With r2SCAN meta-GGA, we obtain for CsLiZnF6 [P312] (+4.5% shear strain between [11-20] and [1-100]) (remark: doubtful: two programs disagree under PBEsol) a shortest Zn nearest-neighbour distance of 1.872 angstrom.
Calculations on Ruddlesden-Popper Ba2ZrO4 [I4/mmm] (-3% biaxial strain in the (001) plane) with RS-DDH+SOC yield a theoretical direct gap E_g,dir of 5.563 eV.
With optPBE-vdW, we obtain for LaYLuF3Br6 [Cm] (remark: doubtful) a m_h* (harmonic average over directions) of 2.058 m0.
With PBE0, we obtain for AlB2N3 [Cm] (-2% uniaxial strain along [100]) a theoretical energy gap of 4.7 eV.
With HSE06+D3(BJ), we obtain for Ag2ZrCl6 [R-3] an elastic stiffness constant C13 of 14.93 GPa, an elastic stiffness constant C33 of 35.71 GPa, an elastic stiffness constant C44 of 7.19 GPa, a Hill-averaged Poisson ratio of 0.367, a polycrystalline longitudinal sound velocity of 2.820 km/s and a transverse elastic wave velocity in the polycrystal of 1.294 km/s.
Calculations on Sc4AlGa3 [Cm] with PET-OMAD-S (machine-learned potential) yield a lowest optical phonon frequency at Γ (imaginary shown as negative) of 13.41 1/cm.
Calculations on TaVCo6 [Cmmm] with r2SCAN meta-GGA (remark: doubtful) yield an E_f of 0.0 eV atom⁻¹.
Calculations on InVO2 [R-3m] (+4.5% shear strain between [0001] and [1-100]) with DFT-LDA yield a D(E) averaged from about 0.2 eV below to about 0.2 eV above E_F of 0.886 states/eV per atom, an average electron speed at the Fermi level of 1.889 10⁵ m/s, a spin polarisation in the vicinity of the Fermi level of 77.06 % and a maximum site-projected spin moment of 1.385 μB.
With r2SCAN meta-GGA, we obtain for CaMnRhP2 [I-4m2] (+1% uniaxial strain along [100], other dimensions held) (remark: without LO-TO splitting) a highest optical phonon frequency at Γ of 389 1/cm.
Calculations on LaAlOTe2 [Pca21] with r2SCAN meta-GGA yield a volume of 26 Å3/atom.
With r2SCAN meta-GGA, we obtain for Tl2ZrCl4IBr [Cm] (+3% biaxial strain in the (001) plane) (remark: without LO-TO splitting) a highest optical phonon frequency at Γ of 301 1/cm.
With vdW-DF2, we obtain for Ga2Se3 [C2/m] a volume of 29 Å3/atom. In experiments on Ga2Se3 (Cc), the volume is 24.56 Å³/atom (diffraction).
With vdW-DF2, we obtain for Tl3VSeS3 [R3m] (remark: doubtful) a m_h* (harmonic average over directions) of 0.941 m0.
Calculations on SnSi6C [Pm] with DFT (PBEsol) yield a volume of 18 Å3/atom.
With r2SCAN meta-GGA, we obtain for Ga3AlN2Sb2 [P3m1] a theoretical energy gap of 0.0 eV.
Calculations on La2Zn2PSbO2 [P4mm] (-1.5% uniaxial strain along [100]) with GAM yield an energy relative to the unstrained structure of 2.132 meV per atom and a σ_uniaxial (tensile > 0) of -1.850 GPa.
With r2SCAN meta-GGA, we obtain for ordered Sn0.3Si0.7 [R3m] (on the lattice of Ge3Si7) a D(E) averaged from about 0.2 eV below to about 0.2 eV above E_F of 0.084 states/eV per atom.
With HSE06 hybrid DFT, we obtain for YPdAu4 [R3m] a lowest optical phonon frequency at Γ (imaginary shown as negative) of 22.24 1/cm.
With PET-OMat-S (machine-learned potential), we obtain for Cu2InSb2 [P-3m1] (remark: doubtful: it relaxed to a cell whose proportions differ from the given one's by over 8%) an E_f of 0.1 eV atom⁻¹.
Calculations on MoP [P63/mmc] with DFT (PBEsol) yield a D(E) averaged from about 0.2 eV below to about 0.2 eV above E_F of 0.428 states/eV per atom, an average electron speed at the Fermi level of 5.944 10⁵ m/s, a Voigt–Reuss–Hill shear modulus of 155.8 GPa, a Young's modulus (Voigt–Reuss–Hill average) of 383.2 GPa, a ΔE relative to the WC-type structure of 57.25 meV per atom and a Hill-averaged Poisson ratio of 0.230.
With optB88-vdW, we obtain for RuCo2Ni2 [C2/m] a magnetization M of 0.8 μB per atom.
Calculations on Sn3ZnSe4 [Amm2] with vdW-DF2 (remark: doubtful: the gap is so narrow that the bands may be inverted) yield a m_h* (harmonic average over directions) of 0.329 m0.
With HSE06 hybrid DFT, we obtain for CuAuGaBO4 [I-4] (remark: without LO-TO splitting) a highest optical phonon frequency at Γ of 875 1/cm.
Calculations on Ba2OTe [P4/nmm] with r2SCAN meta-GGA yield a theoretical energy gap of 2.2 eV. When it is measured, the band gap is 2.93 eV (single crystal, optical absorption edge).